DFT results

In2GaAlO6 [P-6m2] (+2% biaxial strain in the (11-20) plane, other dimensions held) was studied in HSE06@PBE, where its calculated direct band gap equals 3.400 eV.
Within DFT-PBE, Co₃NiSi₈ [#221] (+0.8% axial strain in the [001] direction) is found to have a V/N of 13.0 Å3/atom.
Within DFT-PBE, Mo₂Ag₂Cu [#107] is found to have a V/N of 15.6 Å3/atom.
VTiCN [#160] was studied in DFT (LDA), where its D(E) averaged from about 0.2 eV below to about 0.2 eV above EF equals 0.400 states/eV per atom and its mean carrier speed at the Fermi energy equals 4.481 10⁵ m/s.
W₈CoCuSi₂ [#89] was studied in SevenNet-0 (machine-learned potential), where its frequency of the lowest Γ-point optical mode (negative values denote imaginary frequencies) equals 64.25 cm^-1.
Within DFT-PBE, NbTi2Si6 [C222] (+1.5% uniaxial strain along [010], other dimensions held) is found to have an average nearest-neighbour interatomic distance of 2.579 Å, a minimum first-shell distance around Si of 2.552 Å and a d_max from Si to its first coordination shell of 3.316 Å.
Within DFT-PBEsol, Fe₂Co₃PtNi₂ [#47] ((001) in-plane biaxial strain of -3%) is found to have a cell parameter a of 3.476 Å, a unit-cell edge length b of 3.490 Å, a c of 7.251 Å, a mass per unit volume of 11.34 g/cm3, an average nearest-neighbour interatomic distance of 2.456 Å and a minimum first-shell distance around Ni of 2.463 Å.
Experiment gives ScB2 (P6/mmm) a volume of 10.08 Å³/atom (diffraction). Within DFT-PBE, AlB2-type scandium diboride is found to have a V/N of 10.1 Å3/atom.
Within GFN1-xTB (tight binding), GeSi₃C₄ [#25] (at p = 1 GPa) is found to have a calculated band gap Eg of 0.00 eV.
Within GFN1-xTB (tight binding), HfW3Se8 [P1] (remark: without LO-TO splitting) is found to have an ω_max(Γ) of 261 cm^-1.
BaCaYAsO₆ [#216] was studied in DFT-PBE, where its formation energy per atom equals -2.53 eV/atom.
hexagonal GeSb4Te7 [P-3m1] (+2% biaxial strain in the (0001) plane) was studied in PBE0@PBE (remark: doubtful: the step to a band edge, which was taken from another method's bands, may not hold here), where its calculated direct band gap equals 0.626 eV.
Within DFT-PBEsol, ScYN₂ [#12] is found to have a calculated band gap Eg of 0.00 eV.
Li2HfWO6 [R3] was studied in revTPSS, where its calculated direct band gap equals 3.196 eV.
Within DFT (LDA), Ta2Co [I4/mcm] (remark: doubtful: it includes the strain energy of another functional's geometry) is found to have a formation energy per atom of -0.24 eV/atom.
In the lab, RbI (Fm-3m) at ambient pressure shows a volume of 49.47 Å³/atom (diffraction). B1 rubidium iodide (at p = 3 GPa) was studied in DFT-PBEsol, where its V/N equals 40.8 Å3/atom.